DFT results

When CaCdCu4Mg4 (P-1) is calculated with GGA-PBEsol, the energy of formation is -0.03 eV/atom.
We ran PET-OMat-S (machine-learned potential) on AgAl3Ba2Tl4 (P-4m2) and found that its lowest optical phonon at the zone centre (negative if imaginary) is 14.70 cm⁻¹.
When Pt4NiCu3 (P4/mmm) (-1.5% uniaxial strain along [100]) is calculated with r2SCAN meta-GGA, the volume is 13.4 Å³/atom.
We ran HSE06 hybrid DFT on CaO4Si4 (I4_1/amd) and found that its volume is 21.4 Å³/atom.
In the lab, KTaO3 (Pm-3m) shows a volume of 12.69 Å³/atom (298 K, diffraction). We ran PET-OMat-S (machine-learned potential) on KTaO3 (potassium metatantalate) (Cmmm) and found that its volume is 13.8 Å³/atom.
When In4Ta2O11 (P-1) (on the lattice of Bi4Ta2O11) is calculated with r2SCAN meta-GGA, the mean electron mass is 0.38 m_e.
When unstrained Fe (bcc, Im-3m) is measured, the saturation moment per atom is 2.2 μB. When Fe (elemental iron) (Fm-3m) (+1.5% uniaxial strain parallel to [111]) is calculated with rMS-RPBEl (remark: doubtful), the net moment is 2.69 μB/atom.
In experiments on Ba2MnMoO6 (Fm-3m), the volume is 13.69 Å³/atom (diffraction). When Ba2MnMoO6 (Fm-3m) is calculated with PET-OMat-S (machine-learned potential), the volume is 14.2 Å³/atom.
When BaTiS3 (hexagonal, P63cm) is measured, the band gap is 0.3 eV (approximate value). When BaTiS3 (barium titanium trisulfide) (Pm-3m) is calculated with HISS (remark: doubtful), the calculated smallest direct gap is 1.018 eV.
We ran r2SCAN meta-GGA on As4SSc4Zn (R3m) (-1% uniaxial strain parallel to [11-20]) and found that its hole mass (harmonic mean over directions) is 1.945 m_e, its energy relative to the unstrained cell is 0.334 meV/atom and its uniaxial stress, positive in tension is -0.363 GPa.
As measured, Kr (fcc, Fm-3m) has a bulk modulus of 3.5 GPa (low temperature). When Kr (krypton) (Fm-3m) is calculated with rVV10, the bulk modulus is 6 GPa.
We ran PET-OMat-S (machine-learned potential) on BCZr2 (Cmcm) and found that its bulk modulus is 184 GPa.
In the lab, Ba2FeMoO6 (Fm-3m) shows an ordered moment of 4.1 μB (for Fe, 10 K, neutron powder diffraction). We ran GGA-PBEsol on Ba2FeMoO6 (barium iron molybdenum oxide) (P4/mmm) and found that its density of states within about 0.2 eV of the Fermi level is 0.310 states/eV per atom, its spin polarisation near the Fermi level is -37.85 % and its largest spin moment on one atom is 3.445 μB.
When SiCl4 (I-43m) is calculated with DFT-LDA, the elastic constant C11 is 7.10 GPa, the elastic constant C12 is 8.40 GPa and the elastic constant C44 is 7.98 GPa.
We ran rev-vdW-DF2 on TaWV2S8 (Pmm2) (spins ferromagnetic) and found that its net moment is 0.10 μB/atom.
In the lab, CuSbS2 (Pnma) at ambient pressure shows a volume of 20.70 Å³/atom (diffraction). When CuSbS2 (copper antimony disulphide) (Pnma) (at 3 gigapascals) is calculated with GGA-PBEsol, the volume is 19.2 Å³/atom.